beta-silicon nitride in P6$_3$/m, no. 176, -1% uniaxial deformation along [1$\bar{1}$00] by DFT-PBE → min. optical phonon freq. at Γ (imag. as negative) 173.2 cm⁻¹
indium monotelluride (InTe) in P6$_3$/mmc, no. 194 by PBEsol+D3(BJ) → cell volume per atom 32.7 Å³ per atom; vs experiment: InTe (Fm-3m): volume = 29.22 Å³/atom (diffraction)
CaSnPbCl$_6$ in P312, no. 149 by HSE03 → calculated smallest direct gap 3.576 eV
ordered CdSe$_{0.2}$Te$_{0.8}$ in I4/mmm, no. 139, +2% strain along the [110] axis, no transverse cell relaxation by DFT (LDA) → density of states N(E) averaged over approximately E$_F$ ± 0.2 eV 0.455 states/eV per atom
Pb2RuNbO6 in P4/mmm by DFT-PBEsol → density of states N(E) averaged over approximately E$_F$ ± 0.2 eV 0.329 states/eV per atom, electron spin polarization in an energy window around E$_F$ -32.88 %, largest atomic spin magnetic moment 0.726 Bohr magnetons
copper gallium diselenide (CuGaSe$_2$) in P3m1, no. 156 by DFT-PBEsol → density of states N(E) averaged over approximately E$_F$ ± 0.2 eV 0.166 states/eV per atom, average electron speed at the Fermi level 2.480 10⁵ m/s
Ba2ZrTiO6 in Fm-3m by DFT-r2SCAN → calculated energy gap 2.81 eV; vs experiment: Ba2ZrTiO6 (alloy, Pm-3m): band gap = 3.3 eV (diffuse reflectance)
ordered Hf$_{0.75}$Ti$_{0.25}$N in Pm$\bar{3}$m, no. 221 by DFT-PBEsol → compression modulus 292 GPa
ZrTi$_2$Pb$_2$Sn$_2$ in Fmmm, no. 69 by DFT-PBEsol → density of states N(E) averaged over approximately E$_F$ ± 0.2 eV 0.807 states/eV per atom
beta-gallium selenide in P6$_3$/mmc, no. 194, [1$\bar{1}$00]–[0001] shear strain: +3.38% by HSE06@PBE → calculated smallest direct gap 1.588 eV; vs experiment: unstrained GaSe (P63/mmc): smallest direct gap = 1.97 eV (powder, diffuse reflectance)
cubic perovskite CsCdF3 in Pm-3m by SevenNet-0 (machine-learned potential) → cell volume per atom 19.1 Å³ per atom
ordered SnS$_{0.8}$Se$_{0.2}$ in I4/mmm, no. 139 by PET-OMat-S (machine-learned potential) → min. optical phonon freq. at Γ (imag. as negative) -57.09 cm⁻¹
ordered WS$_{1.5}$Se$_{0.5}$ in Pmm2, no. 25, -1% uniaxial deformation along [001] by PET-OMAD-S+D3(BJ) (machine-learned potential) → min. optical phonon freq. at Γ (imag. as negative) 30.55 cm⁻¹
BaPbSn$_2$O$_6$ in P4/mmm, no. 123, -1% uniaxial deformation along [100] by SevenNet-l3i5 (machine-learned potential) → cell volume per atom 14.3 Å³ per atom
ZrTi2PdSi4 in Pm by revPBE → density of states N(E) averaged over approximately E$_F$ ± 0.2 eV 0.624 states/eV per atom
NbW$_3$S$_2$Se$_6$ in Cm, no. 8, +1.6% (001) biaxial strain by PBE+D3(BJ) → cell parameter a 26.10 angstrom, lattice parameter b 3.337 angstrom, lattice constant c 5.662 angstrom, crystal density 8.179 g/cm^3, avg. NN distance r$_{NN}$ 2.482 angstrom, shortest S–neighbor distance in the first coordination shell 2.408 angstrom